DFT results

1. Te [Pm$\bar{3}$m], (001)-oriented surface, 13.0 Å thick film: r2SCAN work function 4.92 eV; vs lab value: Te (trigonal, P3121): work function = 4.69 eV (ceramic, ultraviolet photoelectron spectroscopy)
2. CrIr$_{4}$ [I4/m], (001)-oriented surface, 5.7 Å thick film: r2SCAN+rVV10 calculated band gap 0.00 eV